Within DFT (r2SCAN), WPdSi2 [P4/mmm] is found to have an electronic density of states near the Fermi level (within about 0.2 eV) of 0.495 states/eV per atom, an average Fermi velocity of 4.189 10⁵ m/s, a Drude ħω_p (rms average over x, y and z) of 5.373 eV, an unscreened plasma energy in the basal plane of 6.142 eV, an ω_p ∥ c of 3.340 eV and a ρ_0λ averaged over transport directions of 12.05 10⁻¹⁶ Ω m².

B2 AlRh [Pm-3m] was studied in AM05, where its electronic density of states near the Fermi level (within about 0.2 eV) equals 0.287 states/eV per atom and its average Fermi velocity equals 5.490 10⁵ m/s.

Al3RhIr2Mg3 [P-62m] was studied in HSE12s+SOC, where its mean atomic volume equals 15.3 A^3/atom.

Within DFT-PBEsol, AlIn2NSb2 [I-4m2] (remark: without LO-TO splitting) is found to have an ω_max(Γ) of 353 cm-1.

InAl2AsPSb [C2] was studied in revPBE0, where its incompressibility equals 65 GPa.

Within SevenNet-0 (machine-learned potential), MgAuCsTe2 [Cmme] (+1.5% isotropic strain within the (010) plane) (remark: without LO-TO splitting) is found to have an ω_max(Γ) of 237 cm-1.

Within DFT (r2SCAN), Ag3AuSn2 [P-3m1] is found to have a mean atomic volume of 20.1 A^3/atom.

ordered Ge0.75Si0.25 [P3m1] was studied in LDA (VWN), where its calculated VBM–CBM gap equals 0.00 eV.

In3SbSe2 [Immm] (0.5 GPa) was studied in DFT-PBEsol (remark: without LO-TO splitting), where its ω_max(Γ) equals 166 cm-1.

AgZnAlS3 [Cm] was studied in DFT-PBEsol, where its enthalpy of formation equals -0.77 eV per atom.

In4NAs3 [P3m1] (3 GPa) was studied in hybrid DFT (HSE06), where its calculated VBM–CBM gap equals 0.00 eV.

LaNbO4 [I41/a] (+0.8% biaxial strain in the (001) plane) was studied in DFT (r2SCAN), where its calculated VBM–CBM gap equals 4.64 eV. In experiments on LaNbO4 (C2/c), the optical gap is 4.35 eV (from a fit that allows for excitons, at an unstated temperature, by diffuse reflectance, on a powder).

InGaSTe2 [Cc] (-1.5% biaxial strain in the (001) plane) was studied in r²SCAN+D3(BJ)-ATM, where its frequency of the lowest Γ-point optical mode (negative values denote imaginary frequencies) equals 39.45 cm-1, its mean high-frequency relative permittivity equals 7.662 and its orientationally averaged refractive index in the long-wavelength limit equals 2.768.

Within r²SCAN-L, Al2ZnPtLa [I4mm] is found to have a mean atomic volume of 19.8 A^3/atom.

Within PET-MAD-S 1.6 (machine-learned potential), MgIr3 [Cmmm] is found to have a frequency of the lowest Γ-point optical mode (negative values denote imaginary frequencies) of 32.96 cm-1.

AgLiB2Se4 [I-4] (at the lattice parameters of LiAgB2S4) was studied in DD-r²SCANH, where its calculated direct gap E_g,dir equals 3.111 eV.

InTl2KBr4 [P2/m] was studied in hybrid DFT (HSE06), where its calculated VBM–CBM gap equals 2.49 eV.

Within DFT (r2SCAN), InAuS2 [P42/m] is found to have a m_e* of 0.95 mₑ.

Within MS-B86bl, Zr4PdAu [I422] is found to have an enthalpy of formation of -0.51 eV per atom.

Mg2Zr2Al [I4/mmm] was studied in MACE-MPA-0 (machine-learned potential) (remark: without LO-TO splitting), where its ω_max(Γ) equals 275 cm-1.

Ba2Sb2O7 [Imma] (on the lattice of Sr2Sb2O7) was studied in hybrid DFT (HSE06), where its calculated direct gap E_g,dir equals 3.845 eV.

Within TASK, HgZrF6 [R-3] is found to have a m_e* of 0.86 mₑ.

Within optB88-vdW, Zn2SrSiAs [I4mm] is found to have an electronic density of states near the Fermi level (within about 0.2 eV) of 0.370 states/eV per atom.

Within PET-OMat-S (machine-learned potential), chalcopyrite BeSiN2 is found to have a κ_l,avg (300 K) of 157.6 W/(m K), a κ_lat ⊥ c at 300 K of 150.9 W/(m K), a c-axis κ_lat at 300 K of 171.0 W/(m K) and an isotropic average of the lattice thermal conductivity tensor at 300 K in the absence of isotopic disorder of 164.5 W/(m K).

Within DFT (LDA), Ga2Si2O7 [Fd-3m] is found to have an enthalpy of formation of -2.60 eV per atom.

Within DFT (LDA), Li2ZnBr2Cl2 [Cmm2] is found to have an enthalpy of formation of -1.59 eV per atom.

Al2ZnNiCa [I4mm] was studied in DFT (r2SCAN), where its electronic density of states near the Fermi level (within about 0.2 eV) equals 0.536 states/eV per atom, its modulus of rigidity (Hill average) equals 34.50 GPa, its Young's modulus E in the Hill approximation equals 90.07 GPa, its C11 equals 110.2 GPa, its C12 equals 52.04 GPa and its C13 equals 64.15 GPa.

Within hybrid DFT (HSE06), cubic perovskite TaKO3 is found to have a calculated direct gap E_g,dir of 4.136 eV. In the lab, TaKO3 (Pm-3m) shows a smallest direct gap of 4.35 eV (single crystal, spectroscopic ellipsometry).

ordered Hf0.25Zr0.75Se1.5Te0.5 [P3m1] (-1.5% isotropic strain within the (0001) plane) was studied in r²SCAN+D3(BJ), where its mean atomic volume equals 26.2 A^3/atom.

Within r²SCAN+D3(BJ)-ATM, ordered Cs0.5K0.5InCl3 [R3] is found to have a m_e* of 0.48 mₑ.

Within hybrid DFT (HSE06), BiK2YSeS3 [Pm] (at the lattice parameters of YTl2BiSeS3) is found to have a calculated VBM–CBM gap of 2.72 eV.

Within PET-OMat-S (machine-learned potential), MnFeGa [I4mm] is found to have a modulus of rigidity (Hill average) of 48.22 GPa, a Young's modulus E in the Hill approximation of 126.1 GPa, a C11 of 126.2 GPa, a C12 of 93.63 GPa, a C13 of 95.10 GPa and a C33 of 172.7 GPa.